Calculated properties

According to PBE+D3, the (100) facet of low cristobalite (silica) (film thickness 5.1 Å) (remark: doubtful: it includes the strain energy of another functional's geometry) has a surface energy of 0.74 J/m². When SiO2 (amorphous) is measured, the mean surface energy is 0.259 J/m² (296 K, heat of solution).
According to PET-OMat-S (machine-learned potential), a neutral Cd monovacancy in trigonal CdZnSeTe in P3m1 (36-atom simulation cell, with respect to the elemental phases) has a defect formation energy of 2.43 eV.
At the PET-OMAD-S+D3(BJ) (machine-learned potential) level, a two-dimensional crystal of monoclinic In$_3$Se$_2$S in Cm (1L nanosheet) shows an energy of formation of -0.38 eV per atom.
At the DFT (PBE) level, Ga substituting for Zn (site 3 of 4) in MgZn2O3 in Cm (25% Ga) shows a calculated widest gap near the Fermi level of 1.041 eV and a calculated gap between filled and empty levels of 0.000 eV. Experiment gives MgZn2O3 (alloy, P63mc) a band gap of 3.99 eV (film, optical transmission).